Simulation summary

layered LiCoO2 (space group R-3m) by r²SCAN => average volume per atom 8.0 Å3/atom; vs experiment: volume = 8.06 Å³/atom (diffraction)
Cs6Tl2YTe4F23 (space group P2/m) by r2SCAN+rVV10 => average volume per atom 22.3 Å3/atom
triclinic HgSn$_{13}$Se$_{26}$ (space group No. 2) by r2SCAN+rVV10 => average volume per atom 26.9 Å3/atom
ThPd3 (space group Pm-3m) by r²SCAN => average volume per atom 18.5 Å3/atom